Compound; Symmetry; Case; experiment; Method; Result
K2LiScI5Br; Cm; -; -; r2SCAN50; calculated band gap 6.22 eV
BeCd3Se4; I-42m; -; -; r2SCAN+SOC; volume 25.3 Å³ per atom
MnAsSe4; P-1; -; -; HSE06; "density of states within about 0.4 eV of the Fermi level 0.246 states/eV per atom; spin polarisation near the Fermi level 7.71 %; largest spin moment on one atom 3.552 μB"
KTl2TaO4; Cm; -; -; SevenNet-l3i5 (machine-learned potential); lowest optical phonon at the zone centre (negative if imaginary) 28.32 cm⁻¹
Sr3CaS4; Pm-3m; -; -; SG4; volume 25.7 Å³ per atom
Ga2AlN3; P3m1; +3% uniaxial strain along [0001], other dimensions held; Ga2AlN3 (alloy, P63mc): band gap = 4.09 eV (film, photoluminescence peak); HSE06; calculated band gap 3.30 eV
GeSi2; Imma; -3% biaxial strain in the (001) plane; -; HSEsol; calculated band gap 0.59 eV
Li2RbPSe2S2; Fmm2; -; -; BLYP; hole mass (harmonic mean over directions) 1.568 m_e